Relaxed structures from a DFT study of interstitial H in Cu2O (Pn-3m)

They can include metastable forms and reference structures, such as a clean host or a free molecule. Learned potentials proposed many of the starting structures, and made any amorphous part.

A periodic cell (Cu36HO18, charge -1), relaxed in r2SCAN with forces of up to 0.10 eV/Å left:
55
Lattice="0 -4.2466 -8.4931 -8.4931 0 4.2466 -4.2466 8.4931 0" pbc="T T T"
O -3.328 0.994 -7.303
Cu -6.424 4.333 -6.385
Cu -4.359 -1.998 -6.319
Cu -2.221 -0.041 -6.262
Cu -4.326 2.191 -6.322
H -5.318 -3.188 -5.303
O -5.311 -0.72 -5.265
O -9.584 2.822 -5.267
O -5.39 3.283 -5.294
O -1.078 -1.061 -5.248
Cu -6.302 -2.009 -4.274
Cu -6.413 2.152 -4.257
Cu -8.622 4.157 -4.291
Cu -2.135 -2.135 -4.197
Cu -8.454 -0.074 -4.24
Cu -4.232 0.22 -4.151
Cu -10.678 1.863 -4.191
Cu -2.117 2.115 -4.207
Cu -12.699 4.28 -4.174
Cu -4.279 4.281 -4.222
O -7.412 -3.067 -3.184
O -7.4 1.02 -3.191
O -7.491 5.253 -3.244
O -3.085 1.102 -3.021
Cu -8.535 2.07 -2.206
Cu -6.42 4.249 -2.152
Cu -10.684 4.264 -2.153
Cu -8.509 -2.07 -2.107
Cu -6.327 -0.03 -2.128
Cu -8.48 6.345 -2.15
Cu -4.173 6.354 -2.108
Cu -2.019 -0.014 -2.031
Cu -4.234 2.146 -2.047
O -9.654 3.101 -1.175
O -5.26 -1.08 -1.055
O -5.393 3.177 -1.065
O -5.191 7.406 -1.002
Cu -8.574 4.161 -0.137
Cu -6.359 6.337 -0.078
Cu -4.249 0.017 0.03
Cu -6.413 2.084 0.012
Cu -2.118 2.096 0.02
Cu -10.573 6.349 0.006
Cu -8.496 -0.012 0.057
Cu -4.38 4.189 0.1
O -7.493 5.251 0.865
O -7.377 0.976 1.113
O -3.265 1.152 1.091
O -11.633 5.274 1.066
Cu -8.464 2.051 2.131
Cu -10.584 4.183 2.118
Cu -6.413 4.399 2.081
Cu -8.548 6.162 2.055
Cu -6.289 -0.101 2.217
O -9.526 3.112 3.185
